Calculated properties

LaUO2Cl2 (space group P4mm) was studied in r2SCAN+U (remark: without LO-TO splitting), where its highest zone-center phonon equals 465 cm⁻¹. tetragonal CuK2P2O7 (space group P-42_1m) was studied in r2SCAN meta-GGA (remark: without LO-TO splitting), where its highest zone-center phonon equals 1199 cm⁻¹. SnS2 (space group R-3m) was studied in r2SCAN+rVV10 (remark: without LO-TO splitting), where its highest zone-center phonon equals 352 cm⁻¹. Measurements on SnS2 (P-3m1) find a highest zone-centre phonon of 339 cm⁻¹ (single crystal, room-temperature far-infrared reflectivity). Within r2SCAN meta-GGA, MgZrNi2Sb2 (space group I-42d) (remark: without LO-TO splitting) is found to have a highest zone-center phonon of 259 cm⁻¹. Within r2SCAN meta-GGA, hexagonal Ta7Cu3O19 (space group P6_3/m) (remark: without LO-TO splitting) is found to have a highest zone-center phonon of 997 cm⁻¹. Within r2SCAN meta-GGA, orthorhombic TaSc3O7 (space group C222_1) (remark: has imaginary modes; without LO-TO splitting) is found to have a highest zone-center phonon of 948 cm⁻¹. Within r2SCAN+rVV10, rhombohedral TmRbS2 (space group R-3m) (remark: without LO-TO splitting) is found to have a highest zone-center phonon of 287 cm⁻¹. Within r2SCAN meta-GGA, K5Li2EuF10 (space group Pnma) (remark: without LO-TO splitting) is found to have a highest zone-center phonon of 616 cm⁻¹. Within r2SCAN+U, MgV4O10 (space group Amm2) (remark: without LO-TO splitting) is found to have a highest zone-center phonon of 1095 cm⁻¹. tetragonal Ga3Rh (space group P4_2/mnm) was studied in r2SCAN meta-GGA (remark: has imaginary modes; without LO-TO splitting), where its highest zone-center phonon equals 301 cm⁻¹. hexagonal Ba3As2P (space group P-62m) was studied in r2SCAN+rVV10 (remark: without LO-TO splitting), where its highest zone-center phonon equals 416 cm⁻¹. trigonal TcTl2F6 (space group P-3m1) was studied in r2SCAN meta-GGA (remark: without LO-TO splitting), where its highest zone-center phonon equals 586 cm⁻¹. trigonal Cu3YS3 (space group P-31m) was studied in r2SCAN meta-GGA (remark: without LO-TO splitting), where its highest zone-center phonon equals 339 cm⁻¹. hexagonal GaNiTi (space group P-62m) was studied in r2SCAN meta-GGA (remark: has imaginary modes; without LO-TO splitting), where its highest zone-center phonon equals 276 cm⁻¹. Within r2SCAN+rVV10, monoclinic GaBa2Te4 (space group P2_1/m) (remark: has imaginary modes; without LO-TO splitting) is found to have a highest zone-center phonon of 222 cm⁻¹. Within r2SCAN meta-GGA, cubic Y2CaO4 (space group Fd-3m) (remark: without LO-TO splitting) is found to have a highest zone-center phonon of 560 cm⁻¹. orthorhombic C3H9F6N3O2V2 (space group P222_1) was studied in r2SCAN+U+rVV10 (remark: has imaginary modes; without LO-TO splitting), where its highest zone-center phonon equals 3380 cm⁻¹. tetragonal MnBaS2 (space group P4/nmm) was studied in r2SCAN+rVV10 (remark: has imaginary modes; without LO-TO splitting), where its highest zone-center phonon equals 347 cm⁻¹. trigonal IrNiF6 (space group P-31c) was studied in r2SCAN+U (remark: without LO-TO splitting), where its highest zone-center phonon equals 643 cm⁻¹. Within r2SCAN meta-GGA, NASICON CuTi2P3O12 (remark: has imaginary modes; without LO-TO splitting) is found to have a highest zone-center phonon of 1192 cm⁻¹. Ti2O3 (space group P-1) was studied in r2SCAN+U (remark: has imaginary modes; without LO-TO splitting), where its highest zone-center phonon equals 627 cm⁻¹. When Ti2O3 (R-3c) is measured, the highest zone-centre phonon is 564 cm⁻¹ (298 K, Eg mode, Raman). Within PBEsol+U, rhombohedral Ru2Ba6ON6 (space group R-3) (remark: without LO-TO splitting) is found to have a highest zone-center phonon of 752 cm⁻¹. orthorhombic TiY4Si2O9F6 (space group Cmcm) was studied in r2SCAN meta-GGA (remark: without LO-TO splitting), where its highest zone-center phonon equals 993 cm⁻¹. cavoite (V3CaO7) was studied in r2SCAN+U (remark: without LO-TO splitting), where its highest zone-center phonon equals 1068 cm⁻¹.